{"compound": "trigonal ordered Ge₀.₇₅Si₀.₂₅", "space_group": "P3m1", "system": "+1.2% axial strain in the [112̄0] direction", "method": "PET-OMAD-S (machine-learned potential)", "atomic volume [Å3/atom]": 22}
{"compound": "brookite TiO2", "space_group": "Pbca", "method": "PET-OMAD-S+D3(BJ) (machine-learned potential)", "atomic volume [Å3/atom]": 10, "experiment": "volume 10.72 Å³/atom (diffraction)"}
{"compound": "cubic Nb₃Au", "space_group": "Pm3̄n", "method": "PBEsol", "volumetric mass density [g/cc]": 11.43, "average distance from each atom to its closest neighbor [Å]": 2.661, "lattice parameter along the a axis [Å]": 5.170, "mean Au-site bond distance (CN = 12) [Å]": 2.890, "experiment": "a = 5.21 Å (A15)"}
{"compound": "hexagonal close-packed Zr", "method": "PW91+SOC", "remark": "doubtful", "average v_F [10⁵ m/s]": 2.882}
{"compound": "tetragonal ordered In₀.₅Al₀.₅P", "space_group": "P4̄m2", "method": "PBE", "atomic volume [Å3/atom]": 23}
{"compound": "monoclinic Ta₇WC₆Si₂", "space_group": "Cm", "system": "+1.6% axial strain in the [001] direction", "method": "LAK", "density of states N(E) averaged over approximately E_F ± 0.4 eV [states/eV per atom]": 0.354}
{"compound": "Ta2Cl", "space_group": "C2/m", "method": "r2SCAN", "atomic volume [Å3/atom]": 18}
{"compound": "cubic Fe₆HgO₈", "space_group": "Fm3̄m", "method": "PBE+U", "largest atomic spin magnetic moment [Bohr magnetons]": 3.620}
{"compound": "trigonal ZnGeN₂", "space_group": "P3m1", "method": "PBE", "energy per atom referenced to the R3m structure [meV per atom]": 11.75}
{"compound": "TaMoSeTe₃", "system": "isolated sheet, uniaxially strained in-plane by +2%, normal to a shortest lattice vector, remaining dimensions unchanged", "method": "r2SCAN", "remark": "doubtful", "work function φ [eV]": 5.1}
{"compound": "MgCo7O8", "space_group": "P3m1", "system": "-0.75% uniaxial strain along [0001]", "method": "PBEsol+U", "remark": "not the ground state", "magnetization M [μB per atom]": 1.3}
{"compound": "2H-CdI₂", "method": "LDA", "bulk modulus B_0 [GPa]": 22, "experiment": "bulk modulus 18.04 GPa (CdI2 type, 298 K, isothermal, Hill average of single-crystal elastic constants, Brillouin scattering)"}
{"compound": "hexagonal MgY₂Te₄", "space_group": "P6̄m2", "system": "+2% (0001) biaxial strain, out-of-plane dimension fixed", "method": "PBE", "softest optical mode frequency at q = 0 (negative if unstable) [cm^-1]": 30.80}
{"compound": "tetragonal BaPd₂Sb₂", "space_group": "P4/mmm", "system": "at the lattice parameters of BaPd₂As₂", "method": "PBEsol", "average distance from each atom to its closest neighbor [Å]": 2.759, "mean Sb-site bond distance (CN = 6) [Å]": 2.682}
{"compound": "Sn5O6", "space_group": "P21/c", "method": "rev-vdW-DF2", "m_e* [m_0]": 0.68}
{"compound": "tetragonal ordered PbHf₀.₅Ti₀.₅O₃", "space_group": "I4mm", "method": "MACE-MPA-0+D3(BJ) (machine-learned potential)", "atomic volume [Å3/atom]": 13}
{"compound": "tetragonal In₆GaP₅As₂", "space_group": "I4mm", "method": "PET-OMAD-S (machine-learned potential)", "formation energy [eV per atom]": 0.0}
{"compound": "In₂Te₃", "system": "isolated sheet, in-plane ε_xx = ε_yy = -2%", "method": "PBEsol", "density of states N(E) averaged over approximately E_F ± 0.2 eV [states/eV per atom]": 0.395, "mean in-plane stress (σ_xx + σ_yy)/2 (negative in compression) [N/m]": -1.911}
{"compound": "Ca3VN3", "space_group": "Cmcm", "method": "PET-OMAD-S (machine-learned potential)", "atomic volume [Å3/atom]": 15, "experiment": "volume 16.04 Å³/atom (diffraction)"}
{"compound": "rhombohedral Bi", "space_group": "R3̄m", "system": "-3% axial strain in the [11̄00] direction", "method": "PBEsol", "calculated energy band gap [eV]": 0.0, "experiment": "unstrained Bi (R-3m): smallest direct gap 0.01 eV (semimetal, gap at L point, approximate)"}
{"compound": "Mn2FeCo", "space_group": "P4/mmm", "method": "PBEsol", "remark": "doubtful", "density of states at the Fermi level [states/eV per atom]": 0.967}
{"compound": "hexagonal SbB₅N₆", "space_group": "P6̄m2", "method": "PBE+D3(BJ)", "atomic volume [Å3/atom]": 11}
{"compound": "tetragonal ordered Ge₀.₅Si₂.₅N₄", "space_group": "I4̄", "method": "GFN1-xTB (tight binding)", "atomic volume [Å3/atom]": 11}
{"compound": "SnGe", "space_group": "F-43m", "method": "r2SCAN", "remark": "doubtful", "density of states N(E) averaged over approximately E_F ± 0.2 eV [states/eV per atom]": 0.025}